Calculated properties

Task: estimate the PET-OMat-S (machine-learned potential) result for V2RhC in R-3m.
Answer: elastic modulus C44 87.60 GPa, Hill-averaged Poisson ratio 0.285, polycrystalline longitudinal elastic wave velocity vl 7.033 km s⁻¹, polycrystalline shear wave velocity 3.858 km s⁻¹ and Debye temperature from elastic constants 565.2 K

Task: estimate the HSE06 result for the lithium tin phosphide LiSnP in P3m1.
Answer: calculated smallest direct gap 2.229 eV

Task: estimate the r²SCAN result for barium thioaluminate (BaAl2S4) in Cccm.
Answer: electron effective mass 0.69 m_e

Task: estimate the GGA-PBEsol result for Ca2Zn2Al in Immm.
Answer: formation energy per atom -0.29 eV per atom

Q: What does r²SCAN give for HfCrC in P3m1?
A: The near-Fermi-level density of states (DOS, window half-width ≈ 0.2 eV) is 0.424 states/eV per atom, the average Fermi velocity is 2.974 10⁵ m/s, the spin polarisation of the electronic states near the Fermi level is -36.66 % and the largest atomic spin magnetic moment is 1.988 μB.

Task: estimate the HSE06 result for the yttrium titanium indium nitride Y2TiInN in P4/mmm.
Answer: net magnetization 0.38 Bohr magnetons per atom

Q: What does r2SCAN+SOC give for Rb3VSe4 in I-43m?
A: The hole effective mass mh* harmonically averaged over directions is 1.177 m_e.

Q: What does AM05 give for HfIn in P4/nmm?
A: The near-Fermi-level density of states (DOS, window half-width ≈ 0.2 eV) is 0.678 states/eV per atom and the average Fermi velocity is 4.290 10⁵ m/s.

Task: estimate the vdW-DF2 result for VS in Pnma (+1% biaxial strain in the (001) plane).
Answer: cell volume per atom 15.5 A^3/atom
In experiments on unstrained VS (Pnma), the volume is 14.11 Å³/atom (diffraction).

Task: estimate the PET-OMat-S (machine-learned potential) result for the Zr-Au-Cu compound Zr2AuCu in P4/mmm (remark: doubtful: it relaxed to a cell whose proportions differ from the given one's by over 8%).
Answer: formation energy per atom -0.31 eV per atom

Task: estimate the PET-OMAD-S (machine-learned potential) result for the magnesium mercury sulfide MgHgS2 in R-3m.
Answer: formation energy per atom -0.78 eV per atom

Task: estimate the GGA-PBEsol result for the silver zinc lead telluride Ag2ZnPbTe4 in I-42m.
Answer: lowest zone-center optical phonon frequency (negative if imaginary) 32.45 cm⁻¹

Q: What does GGA-PBEsol give for the Cd-Pt-Cu compound Cd3Pt4Cu in I4/mmm?
A: The lowest zone-center optical phonon frequency (negative if imaginary) is 72.43 cm⁻¹.

Q: What does GGA-PBEsol give for the Ti-Rh-Cu-Ga compound TiRhCuGa in F-43m?
A: The lowest zone-center optical phonon frequency (negative if imaginary) is 115.7 cm⁻¹.

Task: estimate the GGA-PBEsol result for the Mn-Al compound MnAl2 in P4/mmm.
Answer: net magnetization 0.40 Bohr magnetons per atom

Q: What does r²SCAN give for the zinc cadmium selenide ZnCd2Se3 in P3m1?
A: The cell volume per atom is 26.7 A^3/atom.

Task: estimate the GGA-PBEsol result for diamond (carbon) (+1.2% biaxial strain in the (110) plane) (remark: without LO-TO splitting).
Answer: ω_max(Γ) 1300 cm⁻¹
Experimentally, unstrained C (diamond, Fd-3m) has a highest zone-centre phonon of 1332 cm⁻¹ (single crystal, Raman).

Q: What does PET-OMAD-S (machine-learned potential) give for AgAl3Cu2ScZr2 in Amm2?
A: The lowest zone-center optical phonon frequency (negative if imaginary) is 118.0 cm⁻¹.

Q: What does vdW-DF3-opt1 give for HfZrVN3 in P-6m2?
A: The near-Fermi-level density of states (DOS, window half-width ≈ 0.4 eV) is 0.537 states/eV per atom.

Task: estimate the PET-OMat-S (machine-learned potential) result for Ag2GeHgTe4 in I-42m.
Answer: cell volume per atom 33.3 A^3/atom

Q: What does PET-MAD-S 1.6 (machine-learned potential) give for TiIrGe in F-43m?
A: The polycrystalline longitudinal elastic wave velocity vl is 4.592 km s⁻¹, the polycrystalline shear wave velocity is 2.094 km s⁻¹ and the Debye temperature from elastic constants is 270.4 K.
In the lab, TiIrGe (Pnma) shows a Debye temperature of 399 K (polycrystal, calorimetric, T^3 term of low-temperature specific heat).

Q: What does GGA-PBEsol give for LiRuO3 in P21/m?
A: The lowest zone-center optical phonon frequency (negative if imaginary) is 60.69 cm⁻¹.

Task: estimate the r2SCAN+D4 result for Rb2SCl6 in Fm-3m (+1% uniaxial strain along [111]).
Answer: lowest zone-center optical phonon frequency (negative if imaginary) 54.76 cm⁻¹, mean high-frequency relative permittivity 3.522, static refractive index n(0) averaged over directions 1.877 and optical birefringence (extraordinary minus ordinary) -0.010

Task: estimate the r²SCAN result for magnesium boron nitride (Mg3BN3) in P4/mmm.
Answer: calculated VBM–CBM gap 0.67 eV